DFT results

We ran DFT-r2SCAN on tetragonal Ga4SnSb2Se (I-42m, tetragonal) and found that its G-modulus is 31 GPa and its Young's modulus E is 77 GPa.
When monoclinic La3SbN2 (P2_1/m, monoclinic) (temperature: 600, bands: hse06, carriers: electrons, doping: 19) is calculated with strained cells' stresses (r2SCAN), the P-wave modulus (AMSET input) is 60 GPa.
When Ag2GeO3 (P212121) (temperature: 300) is calculated with Boltzmann equation in the hybrid HSE06, the direction-averaged lattice thermal conductivity κ_lat at 300 K from the HSE06 phonon BTE is 1.16 W m⁻¹ K⁻¹, the smallest eigenvalue of κ_lat (HSE06, phonon BTE, T = 300 K) is 0.91 W m⁻¹ K⁻¹, the max/min LTC anisotropy at 300 K (DFT-HSE06 + BTE) is 1.51, the average phonon broadening relative to mode frequency at 300 K from the BTE with the HSE06 hybrid functional is 4.87 % and the κC/(κP + κC) at 300 K (phonon BTE, HSE06) is 32.45 %.
When cubic Al5Te4Se4 (F-43m, cubic) is calculated with DFT-r2SCAN, the absorption length at 30.4 nm (TDDFT) is 162.8 nm, the absorption length at 58.4 nm (TDDFT) is 37.5 nm, the TD-DFT reflectivity R at λ = 30.4 nm is 0.08 % and the TD-DFT reflectivity R at λ = 58.4 nm is 4.7 %.
We ran r2SCANh on monoclinic monocalcium aluminate (P2_1, monoclinic) and found that its static dielectric constant is 9.
We ran r2SCAN+U on Fe21O23 (P1) and found that its enthalpy of formation is -1.5 eV/atom.
When the (001) surface of MgZn4Te5 (I-4m2) is calculated with r2SCAN+rVV10, the surface energy per unit area is 0.5 J m⁻².
When Pb2In3Br7 (Cmc21) is calculated with DFT-r2SCAN, the volume is 37 Å³ per atom.
When tetragonal CuBeGaSe3 (I-42d, tetragonal) (temperature: 300) is calculated with r2SCAN+rVV10, the lattice contribution to the c-axis thermal conductivity at 300 K from Boltzmann transport theory at the r2SCAN level is 8.61 W m⁻¹ K⁻¹.
We ran DFT-HSE06 on NdCuO2 (R-3m) (remark: 4f levels left out) and found that its computed smallest valence-to-conduction band separation at the same k-point is 3.84 eV and its computed band gap with SOC is 3.71 eV. Experiment gives it an optical gap of 3.14 eV (powder).
When orthorhombic copper niobate is calculated with r2SCAN+U, the G-modulus is 68 GPa and the Young's modulus E is 175 GPa.
We ran r2SCAN+rVV10, at 300 K with vibrations on hexagonal potassium bismuthide (P6_3/mmc, hexagonal) and found that its V(300 K) from r2SCAN with phonon contributions is 45.22 Å³ per atom. When it is measured, the volume is 45.17 Å³/atom (diffraction).